Calculated properties

LDA run on rhombohedral graphite (C) [R-3m], -2.4% biaxial strain in the (0001) plane finished: volume per atom = 8.2 Å³ per atom [experiment: unstrained C (R-3m): volume = 8.74 Å³/atom (diffraction)]
r²SCAN run on Al3As2Sb [I-4m2, no. 119] finished: minimum optical phonon frequency ω_min at the Γ point (imaginary modes negative) = 78.12 cm-1, average lattice thermal conductivity at 300 K = 47.19 W/mK, κ_L perpendicular to c at 300 K = 53.43 W/mK, orientation-averaged phonon thermal conductivity at 300 K for isotopically pure material = 48.14 W/mK
rMS-RPBEl run on InLaSe2 [P21, no. 4] finished: volume per atom = 28.5 Å³ per atom
r2SCAN+SOC run on GaHfNbTi [P4mm, no. 99] finished: volume per atom = 17.9 Å³ per atom
r2SCAN+rVV10 run on BiCu2O6Y [R3, no. 146] (remark: doubtful) finished: formation energy from the elements = -1.64 eV/atom
r²SCAN run on Hf2Mo [Cmcm, no. 63], +1% uniaxial strain along [010] finished: computed electronic band gap = 0.00 eV
HSE06 run on BY2 [R-3m, no. 166] finished: computed electronic band gap = 0.00 eV
PBEsol run on keutschite (AgAsCu2S4) finished: Hill-averaged shear modulus G_H = 25.75 GPa, aggregate Young's modulus Y (VRH) = 69.70 GPa, c11 = 103.3 GPa, c12 = 72.46 GPa, c13 = 67.41 GPa, c33 = 94.09 GPa
HSE06 run on AlInLa2O6 [P21/c, no. 14] finished: computed electronic band gap = 5.73 eV
MACE-MPA-0 (machine-learned potential) run on Na2InSbI5Br [P1] finished: Hill-averaged shear modulus G_H = 4.29 GPa, aggregate Young's modulus Y (VRH) = 11.49 GPa, highest Γ-point phonon frequency of the simulation cell = 142.4 cm-1, enthalpy of mixing ΔH_mix from the R3 end members Na2InSbI6 and Na2InSbBr6 = 3.098 meV atom⁻¹, Poisson's ratio ν_H in the Hill approximation = 0.340, longitudinal acoustic velocity (polycrystalline average) = 2.111 km s⁻¹
r²SCAN run on BaKSb [P63/mmc, no. 194] finished: minimum optical phonon frequency ω_min at the Γ point (imaginary modes negative) = 61.30 cm-1, average lattice thermal conductivity at 300 K = 1.151 W/mK, κ_L perpendicular to c at 300 K = 1.053 W/mK, c-axis κ_lat at 300 K = 1.346 W/mK, orientation-averaged phonon thermal conductivity at 300 K for isotopically pure material = 1.155 W/mK
r2SCAN+rVV10 run on GaS [R-3m, no. 166] finished: minimum optical phonon frequency ω_min at the Γ point (imaginary modes negative) = 83.90 cm-1, average lattice thermal conductivity at 300 K = 23.04 W/mK, κ_L perpendicular to c at 300 K = 33.36 W/mK, c-axis κ_lat at 300 K = 2.398 W/mK, orientation-averaged phonon thermal conductivity at 300 K for isotopically pure material = 24.30 W/mK [experiment: GaS (P63/mmc): thermal conductivity = 10 W/(m K) (single crystal, in the basal plane, 295 K, steady-state heat flow)]
r²SCAN run on Al3Ga4NP6 [R3m, no. 160] (remark: without LO-TO splitting) finished: ω_max(Γ) = 612 cm-1
PBEsol run on Cd4HgSe6Zn [Cm, no. 8] finished: bulk modulus B = 53 GPa
LDA run on AgScSe2 [C2/m, no. 12] (remark: doubtful: it includes the strain energy of another functional's geometry) finished: formation energy from the elements = -1.03 eV/atom
RS-DDH run on Ag2Br4Pb [C2/m, no. 12], +1.5% biaxial strain in the (010) plane finished: computed minimum direct band gap = 4.253 eV
r²SCAN run on ordered In0.25Ga0.75N [Pmm2, no. 25], at 8 GPa finished: volume per atom = 11.9 Å³ per atom
HSE06 run on BaP2Pd2Y [P-3m1, no. 164] finished: c33 = 135.2 GPa, c44 = 36.99 GPa, Poisson's ratio ν_H in the Hill approximation = 0.303, longitudinal acoustic velocity (polycrystalline average) = 4.788 km s⁻¹, polycrystalline transverse sound velocity = 2.543 km s⁻¹, elastic-constant Debye temperature T_D = 305.0 K
mTASK run on AlBeInTe4 [I-4, no. 82] finished: hole effective mass m_h* harmonically averaged over directions = 0.328 m₀
BEEF-vdW run on AlB3N3As [R3m] finished: formation energy from the elements = -0.37 eV/atom
PET-MAD-S 1.6 (machine-learned potential) run on Cu2GeP2SiZr2 [P-4m2, no. 115] finished: Hill-averaged shear modulus G_H = 82.97 GPa, aggregate Young's modulus Y (VRH) = 203.8 GPa, c11 = 241.5 GPa, c12 = 80.65 GPa, c13 = 70.21 GPa, c33 = 203.8 GPa
HSE06 run on AgSTl [P4/nmm, no. 129] finished: computed electronic band gap = 1.15 eV
LDA run on ZrS2 [R-3m] finished: computed electronic band gap = 0.69 eV [experiment: ZrS2 (C6, P-3m1): band gap = 1.68 eV (indirect)]
HLE16 run on Ag2FrRbTe2 [P-3m1, no. 164] finished: hole effective mass m_h* harmonically averaged over directions = 0.342 m₀